Simulation summary

r2SCAN gives tetragonal As$_{4}$Ge$_{2}$HgMg (space group I$\bar{4}$) (ε_[001] = -2.4%, uniaxial) a volume of 24.8 Å³ per atom. SOGGA predicts that orthorhombic Pd$_{2}$Ti (space group Fmmm) has a volume of 14.8 Å³ per atom. PBEsol predicts that monoclinic C$_{4}$CaN$_{4}$PbS$_{4}$ (space group C2) has a volume of 17.5 Å³ per atom. SevenNet-l3i5+D3(BJ) (machine-learned potential) gives cubic BaBiLuO$_{6}$Sr (space group F$\bar{4}$3m) a volume of 15.4 Å³ per atom. PET-OMAD-S (machine-learned potential) predicts that monoclinic Pb$_{5}$S$_{2}$SnTe$_{4}$ (space group Pm) has a volume of 30.3 Å³ per atom. r2SCAN predicts that tetragonal CaCl$_{2}$Cs$_{2}$I$_{2}$ (space group I4/mmm) has a volume of 47.0 Å³ per atom. PBEsol gives Mg2CuIn (space group Cmmm) a volume of 18.7 Å³ per atom. PET-OMat-S (machine-learned potential) gives orthorhombic AlAs$_{2}$BiIn$_{2}$ (space group Imm2) a volume of 30.8 Å³ per atom. r2SCAN predicts that hexagonal Al (space group P$\bar{6}$2m) has a volume of 16.3 Å³ per atom. Measurements on Al (Fm-3m) find a volume of 16.41 Å³/atom (diffraction). SevenNet-l3i5 (machine-learned potential) gives chalcopyrite MgP$_{2}$Sn (ε_[110] = +3.6%, uniaxial) a volume of 25.8 Å³ per atom. r2SCAN gives trigonal C$_{2}$NbSi$_{2}$W$_{3}$ (space group P3m1) a volume of 13.1 Å³ per atom. r2SCAN+D3(BJ) predicts that trigonal PSi (space group P$\bar{3}$m1) ((0001) biaxial strain, ε = -1%) has a volume of 20.2 Å³ per atom. As measured, unstrained PSi (Cmc21) has a volume of 20.64 Å³/atom (293 K, diffraction). AM05 gives LaGaSe2 (space group Pmn21) a volume of 24.0 Å³ per atom. HSE06 predicts that tetragonal Fe$_{5}$Ga$_{2}$Ni (space group I4/mmm) ((100) biaxial strain, ε = -3%) has a volume of 12.2 Å³ per atom. r2SCAN+SOC predicts that tetragonal HgPtTi (space group P4/nmm) has a volume of 17.6 Å³ per atom. SevenNet-l3i5 (machine-learned potential) predicts that tetragonal NiPtSi$_{2}$ (space group P4mm) (remark: doubtful: it relaxed to a cell whose proportions differ from the given one's by over 8%) has a volume of 13.0 Å³ per atom. optPBE-vdW predicts that triclinic Ag$_{2}$GaInSeTe$_{3}$ (space group P1) has a volume of 32.2 Å³ per atom. PBEsol predicts that arsenopyrite-type RhP2 (space group P21/c) has a volume of 14.5 Å³ per atom. PET-MAD-S 1.6+D3(BJ) (machine-learned potential) predicts that RbCl2F (space group P4/mmm) has a volume of 26.4 Å³ per atom. SCAN+rVV10 predicts that monoclinic HfS$_{4}$Ti (space group C2/c) has a volume of 20.7 Å³ per atom. optPBE-vdW gives monoclinic PtSSe (space group C2/m) ((100) biaxial strain, ε = +2.4%) a volume of 23.1 Å³ per atom. AM05 predicts that cubic CuMoNbTi (space group F$\bar{4}$3m) ((001) biaxial strain, ε = -1%) has a volume of 15.1 Å³ per atom. r2SCAN gives monoclinic AcAs$_{4}$K$_{2}$LaLi$_{4}$ (space group C2/m) ((001) biaxial strain, ε = +0.5%) a volume of 25.6 Å³ per atom. HSE06 gives Al3GaN2As2 (space group Amm2) a volume of 15.8 Å³ per atom. r2SCAN+rVV10 gives trigonal HfMoS$_{3}$Te (space group P3m1) ((0001) biaxial strain, ε = +1.6%) a volume of 22.3 Å³ per atom. PBEsol predicts that orthorhombic CuHfNiPt (space group Pmmm) has a volume of 14.1 Å³ per atom. r2SCAN+D3(BJ)+SOC predicts that KHO (space group Cmc21) has a volume of 13.2 Å³ per atom. In experiments on KHO (P21/c), the volume is 14.04 Å³/atom (diffraction). PBEsol gives trigonal Ca$_{3}$Cu$_{2}$P$_{4}$Zn$_{2}$ (space group P$\bar{3}$m1) a volume of 18.1 Å³ per atom. Experiment gives Ca3Cu2P4Zn2 (P-3m1) a volume of 18.71 Å³/atom (diffraction). PET-OMAD-S (machine-learned potential) gives monoclinic BaLaN$_{4}$ (space group C2) a volume of 16.5 Å³ per atom. PBEsol predicts that rhombohedral Pb$_{2}$SeTe (space group R$\bar{3}$m) has a volume of 30.8 Å³ per atom. vdW-DF3-opt2 predicts that rhombohedral Ge$_{2}$MgO$_{6}$Sn (space group R3) has a volume of 13.2 Å³ per atom. PBEsol predicts that monoclinic Al<sub>2</sub>CdGeSbAs<sub>3</sub> (space group Cm) has a volume of 25.2 Å³ per atom.